DFT results

| crystal | symmetry | system | lab value | functional | remark | result |
|---|---|---|---|---|---|---|
| SnZnO2 | P4mm, tetragonal | - | - | PBE+D3(BJ) | - | E_form -1.2 eV atom⁻¹ |
| SnZrSSe3 | P3m1, trigonal | - | - | PET-MAD-S 1.6+D3(BJ) (machine-learned potential) | - | E_form -1.1 eV atom⁻¹ |
| ZnCuIn4O8 | F-43m, cubic | - | - | GGA-PBE | - | volume per atom 13 A^3/atom |
| ordered AlP0.5As0.5 | R3m, rhombohedral | - | - | r²SCAN+D3(BJ) | - | volume per atom 21 A^3/atom |
| KLaZrNbO6 | F-43m | at 2.5 GPa | - | GGA-PBEsol | - | unit-cell parameter a 8.074 Å; crystal density 5.782 g/cc; mean nearest-neighbour distance 2.163 Å |
| AgCu5Sn2 | Pm, monoclinic | - | - | PET-OMAD-S (machine-learned potential) | - | volume per atom 15 A^3/atom |
| Pb2ZrTiO6 | P4mm | -3% uniaxial strain along [001] | - | GGA-PBE | without LO-TO splitting | highest Γ-point phonon frequency 734 1/cm |
| InGaAl2N4 | I-4, tetragonal | uniaxially strained by +2.4% along [100] | - | PET-MAD-S 1.6 (machine-learned potential) | - | volume per atom 12 A^3/atom |
| PbTi2SnO6 | P4/mmm, tetragonal | - | - | r²SCAN+rVV10 | - | calculated minimum direct band gap 1.478 eV |
| HfSiC2 | R3m, rhombohedral | (0001) biaxial strain, ε = -3% | - | GGA-PBEsol | - | unit-cell parameter a 3.184 Å; cell length c 67.63 Å; crystal density 7.740 g/cc; mean nearest-neighbour distance 1.956 Å; distance from hafnium to the closest atom in its first coordination shell 2.058 Å; largest Hf–ligand distance in the first coordination shell 2.223 Å |
| wurtzite CdO | P63mc | +2% biaxial strain in the (11-20) plane | - | GGA-PBEsol | - | strain component in the direction normal to (11-20) -2.808 % |
| GaScAlN3 | Imm2 | - | - | PET-OMat-S+D3(BJ) (machine-learned potential) | - | volume per atom 10 A^3/atom |
| InGaAlSb3 | Imm2, orthorhombic | (100) biaxial strain, ε = -1% | - | PET-OMat-S (machine-learned potential) | - | frequency of the lowest Γ-point optical mode (negative values denote imaginary frequencies) 43.11 1/cm |
| Mg2ZrTiO6 | R3 | - | - | mBJ | - | calculated VBM–CBM gap 4.3 eV |
| ordered NaCl0.6Br0.4 | Immm, orthorhombic | - | - | PET-OMat-S (machine-learned potential) | - | frequency of the lowest Γ-point optical mode (negative values denote imaginary frequencies) 60.36 1/cm |
| Z phase (NbCrN) | - | - | - | WC | doubtful: it includes the strain energy of another functional's geometry | E_form -1.0 eV atom⁻¹ |
| cubic SrSnO3 | - | under 10 GPa | SrSnO3 (Pnma) at ambient pressure: volume = 13.13 Å³/atom (diffraction) | rigid-ion Morse (force field) | - | volume per atom 13 A^3/atom |
| TaW2MoSe8 | Pmm2, orthorhombic | - | - | PBE+D3(BJ) | - | largest Se–ligand distance in the first coordination shell 2.579 Å |
| tetragonal PbTiO3 | - | +2.4% uniaxial deformation along [110], cell otherwise fixed | unstrained PbTiO3 (tetragonal perovskite, P4mm): highest zone-centre phonon = 626.8 cm⁻¹ (ceramic, 300 K, unpolarised Raman) | GGA-PBEsol | without LO-TO splitting | highest Γ-point phonon frequency 657 1/cm |
| Hg3S2Te | P3m1, trigonal | - | - | SevenNet-0 (machine-learned potential) | - | E_form -0.1 eV atom⁻¹ |
| Li3CrF6 | P-4n2, tetragonal | - | - | PBE+U | - | magnetization M 0.3 μB per atom |
| AlB2-type VB2 | P6/mmm, hexagonal | (0001) biaxial strain, ε = -1% | - | BLYP | - | frequency of the lowest Γ-point optical mode (negative values denote imaginary frequencies) 422.9 1/cm |
| WSn2TaS8 | P3m1, trigonal | - | - | DFT-LDA | - | volume per atom 19 A^3/atom |
| Mg4Zn3O7 | R-3m | R-3m order with 14% unlike pairs | - | MACE-MPA-0 (machine-learned potential) | - | total energy with respect to the R3m-ordered phase 0.433 meV/atom |